Computed values

Compound  Space group  System  Method  Remark  Result  measured
BaSr4Y4  I4/mmm  -  vdW-DF3-opt2  -  DOS near E<sub>F</sub> (about ±0.2 eV) 1.842 states/eV per atom  -
Sn<sub>3</sub>Fe<sub>3</sub>V<sub>2</sub>  No. 47  -  PBEsol  -  ρ 8.593 g/cc; average nearest-neighbor distance 2.662 Å; lattice parameter a 3.847 Å; length of lattice vector b 3.969 Å; lattice parameter c 7.918 Å; ⟨d⟩ from the V site to its 12 NNs 2.777 Å  -
Sc2CoNiO6  P21/c  -  MACE-MPA-0 (machine-learned potential)  -  average volume per atom 10 Å^3/atom  -
FePdSrP<sub>2</sub>  No. 22  on the lattice of SrPdFeAs2  r2SCAN  -  DOS near E<sub>F</sub> (about ±0.4 eV) 0.427 states/eV per atom; highest spin magnetic moment among all atomic sites 2.731 μB  -
Sn<sub>2</sub>Fe<sub>2</sub>Ag<sub>4</sub>Se<sub>7</sub>S  No. 6  at 4 GPa  r2SCAN  -  average volume per atom 24 Å^3/atom  -
TiHfSSe<sub>2</sub>Te  No. 6  +4.5% shear strain between [001] and [010]  rev-vdW-DF2  -  computed band gap E<sub>g</sub> 0.0 eV  -
SnAg<sub>2</sub>CaTe<sub>4</sub>  No. 121  -  GW (G0W0@r²SCAN)  -  computed lowest direct bandgap 1.517 eV  -
CoLiSe<sub>2</sub>  No. 166  -  PET-OMat-S (machine-learned potential)  -  E<sub>f</sub> -0.6 eV/atom  -
Co<sub>3</sub>CrS<sub>4</sub>  No. 215  -  v2-sregTM  doubtful: the average over energy may be far from the value at the Fermi level itself, and can even change the other way  DOS near E<sub>F</sub> (about ±0.2 eV) 0.885 states/eV per atom  -
AgRbSiF<sub>6</sub>  No. 149  -  HSE06  -  computed lowest direct bandgap 5.390 eV  -
zinc-blende boron phosphide  -  -  PBEsol  -  E<sub>f</sub> -0.4 eV/atom  formation enthalpy -27.6 kcal/mol (cubic, 298 K)
Mn<sub>2</sub>CP<sub>2</sub>O<sub>2</sub>  No. 12  -  r²SCAN+rVV10  doubtful: it includes the strain energy of another functional's geometry  E<sub>f</sub> -0.6 eV/atom  -
FeMoSe4  P2/c  -  BEEF-vdW  -  average volume per atom 19 Å^3/atom  -
Ge<sub>2</sub>STe  No. 160  +0.75% biaxial strain in the (0001) plane  optB88-vdW  -  average volume per atom 26 Å^3/atom  -
C<sub>2</sub>H<sub>8</sub>FN<sub>4</sub>O<sub>4</sub>P  No. 9  -1% uniaxial strain along [001]  HSE06+D3  -  lattice parameter a 6.573 Å; length of lattice vector b 6.979 Å; lattice parameter c 16.17 Å; ρ 1.823 g/cc; average nearest-neighbor distance 1.151 Å; minimum first-shell coordination distance d<sub>min</sub> of F 1.572 Å  C2H8FN4O4P (Cc): a = 6.657, b = 6.995, c = 16.288 Å (single crystal, 119.8 K, single-crystal X-ray diffraction, on the paper's own axes)
Al<sub>4</sub>Pt<sub>2</sub>V  No. 166  -  r2SCAN  not the ground state  average volume per atom 15 Å^3/atom  -